Calculated properties

Ge3C5 in P-43m by PBEsol => calculated minimum vertical band gap 1.603 eV
orthorhombic scandium(III) selenide in Pnma, #62 by PBE0 => calculated minimum vertical band gap 1.732 eV; vs experiment: Sc2Se3 (Fddd): band gap 2.13 eV
monoclinic SiGe in C2/m, #12 by PBE0@PBE => calculated minimum vertical band gap 1.615 eV
rocksalt lead selenide in Fm-3m, #225, -1.6% (001) biaxial strain by GW (G₀W₀@PBE) => calculated minimum vertical band gap 0.677 eV; vs experiment: unstrained PbSe (rocksalt, Fm-3m): smallest direct gap 0.29 eV (300 K, direct)
rhombohedral Si2GeSn in R3m, #160, +0.8% uniaxial strain parallel to [1-100] by HSE06 => calculated minimum vertical band gap 0.415 eV
titanium dioxide(B) in C2/m, #12, (001) plane strained biaxially by +3%, remaining dimensions unchanged by PBE => calculated minimum vertical band gap 2.858 eV; vs experiment: unstrained TiO2 (anatase, I41/amd): smallest direct gap 3.5 eV
kyanite (Al2SiO5), +3% uniaxial strain parallel to [001] by PBE => calculated minimum vertical band gap 5.302 eV; vs experiment: unstrained Al2SiO5 (kyanite, P-1): band gap 9.4 eV (300 K, normal-incidence specular reflectance)
orthorhombic In3PAs2 in Imm2, #44 by PBE (remark: doubtful: the gap is so narrow that the bands may be crossed or inverted) => calculated minimum vertical band gap 0.116 eV; vs experiment: In3PAs2 (alloy, F-43m): band gap 0.7 eV (0 K, transmission edge and photoluminescence)